Calculated properties

Crystal & Space group & System & Functional & Remark & Result & experimental value \\
\hline
trigonal ZrPt$_{2}$S$_{4}$Se$_{2}$ & P3m1, No. 156 & - & SevenNet-0 (machine-learned potential) & doubtful: it includes the strain energy of another functional's geometry & formation enthalpy -0.7 eV atom⁻¹ & - \\
monoclinic MoP$_{2}$ & C2/m, No. 12 & - & r²SCAN & - & a 8.479 angstrom; unit-cell edge length b 3.170 angstrom; length of lattice vector c 7.491 angstrom; mass density 5.970 g/cm^3; mean nearest-neighbour (NN) spacing 2.391 angstrom; ∠(a, c) of the conventional cell 119.2 degrees & c = 7.472 Å (X-ray diffraction, on the paper's own axes) \\
tetragonal Na$_{2}$TlPS$_{4}$ & I$\bar{4}$2m, No. 121 & - & HSE & - & theoretical band gap 3.7 eV & - \\
In2Te & Cmcm & at 4 GPa & r²SCAN & - & a 4.239 angstrom; unit-cell edge length b 12.84 angstrom; length of lattice vector c 6.126 angstrom; mass density 7.116 g/cm^3; mean nearest-neighbour (NN) spacing 3.007 angstrom; smallest first-neighbour distance of indium 3.003 angstrom & In2Te (phase not stated) at ambient pressure: density = 6.47 g/cm³ \\
PbTi3O7 & P21/m & +3% uniaxial strain along [010], other dimensions held & B1WC & - & theoretical direct band gap 3.662 eV & - \\
trigonal Cr$_{3}$NbHf$_{2}$N$_{6}$ & P3m1, No. 156 & at 10 GPa & GGA-PBEsol & - & average DOS within approximately ±0.4 eV of the Fermi level 0.428 states/eV per atom; spin polarisation near the Fermi level 18.63 %; largest single-site spin moment (m$_{max}$) 2.246 μ_B & - \\
CsScMnI6 & P312 & +3% biaxial strain in the (0001) plane & MGGAC & - & theoretical band gap 2.5 eV & - \\
rhombohedral AuAlSe$_{2}$ & R3m, No. 160 & - & vdW-DF-cx & - & cell volume per atom 26 Å^3/atom & - \\
BaCa3S4 & P4/mmm & - & HSE06+BSE & - & refractive index at 589 nm including excitonic effects 2.438 & - \\
tetragonal AgCo & P4/mmm, No. 123 & - & GGA-PBEsol & - & magnetic moment 0.9 μ_B/atom & - \\
tetragonal TiCo$_{4}$Ge$_{3}$ & I4/mmm, No. 139 & - & PBEsol+SOC & - & magnetic moment 0.4 μ_B/atom & - \\
Te2SeSO8 & Cm, no. 8 & uniaxially strained by -1.6% along [100] & GGA-PBEsol & - & cell volume per atom 15 Å^3/atom & - \\
TaCo & P4/mmm & on the lattice of TaPd & HSE & - & magnetic moment 0.8 μ_B/atom & - \\
hexagonal Ti$_{3}$Te$_{4}$ & P6$_{3}$/m, No. 176 & - & HSEsol & - & cell volume per atom 25 Å^3/atom & - \\
trigonal BaMoWO$_{6}$ & P$\bar{3}$1m, No. 162 & - & HSE & - & theoretical band gap 0.0 eV & - \\
monoclinic TeSe$_{2}$ & P2$_{1}$, No. 4 & - & HSE06+D3(BJ) & doubtful: it includes the strain energy of another functional's geometry & formation enthalpy 0.0 eV atom⁻¹ & - \\
Ti8P2Sb5As & Fmm2 & - & PBEsol+DMFT & - & largest long-lived d-shell local moment in the paramagnetic state 0.199 μ_B; maximum equal-time d-shell moment 1.637 μ_B; quasi-particle mass in units of the bare band mass 1.238 & - \\
monoclinic V$_{8}$CrTa & C2/m, No. 12 & - & MACE-MPA-0 (machine-learned potential) & - & G$_{VRH}$ 39.42 GPa; VRH Young's modulus 110.5 GPa; VRH Poisson's ratio 0.401; polycrystalline longitudinal elastic wave velocity v$_{l}$ 5.545 km s⁻¹; speed of sound (shear waves, polycrystal) 2.250 km s⁻¹; θ$_{D}$ from the mean sound velocity 317.3 K & - \\
tetragonal CaNiSb$_{2}$ & P4/nmm, No. 129 & - & r²SCAN & - & average DOS within approximately ±0.2 eV of the Fermi level 0.498 states/eV per atom & - \\
InGaSSe & Pmn21 & -2% biaxial strain in the (001) plane & GLLB-SC & - & CBM effective mass 0.34 mₑ & - \\
8H-SiC & - & +3.6% shear strain between [11-20] and [1-100] & TM & - & energy at which optical absorption first reaches 10 per micrometre 4.509 eV; reflectance (589 nm) 22.59 %; refractive index at 589 nm 2.811; extinction coefficient k at 589 nm 0.000; refractive index at 193 nm 3.820; extinction coefficient k at 193 nm 1.928 & unstrained SiC (phase not stated): refractive index = 2.55 \\
Al6NAs5 & R3 & - & MACE-MPA-0 (machine-learned potential) & - & G$_{VRH}$ 29.26 GPa; VRH Young's modulus 77.88 GPa; elastic constant C$_{11}$ 116.8 GPa; elastic constant C$_{12}$ 61.75 GPa; elastic constant C$_{13}$ 48.73 GPa; elastic constant C$_{33}$ 139.1 GPa & - \\
hexagonal RbKNaBi & P6$_{3}$mc, No. 186 & - & GGA-PBEsol & - & minimum optical phonon frequency ω$_{min}$ at the Γ point (imaginary modes negative) 29.64 cm^-1; reflectance (589 nm) 36.86 %; refractive index at 589 nm 2.387; extinction coefficient k at 589 nm 1.911; refractive index at 193 nm 0.865; extinction coefficient k at 193 nm 0.850 & - \\
orthorhombic NbIr$_{2}$Co & Amm2, No. 38 & - & PET-OMat-S (machine-learned potential) & - & minimum optical phonon frequency ω$_{min}$ at the Γ point (imaginary modes negative) 98.38 cm^-1 & - \\